With SevenNet-0 (machine-learned potential), we obtain for alpha-MnTe (P63/mmc) (+1.6% biaxial strain in the (0001) plane) (remark: doubtful: it relaxed to a cell whose proportions differ from the given one's by over 8%) a volume of 23.4 Å³ per atom. Measurements on unstrained MnTe (P63/mmc) find a volume of 25.20 Å³/atom (diffraction).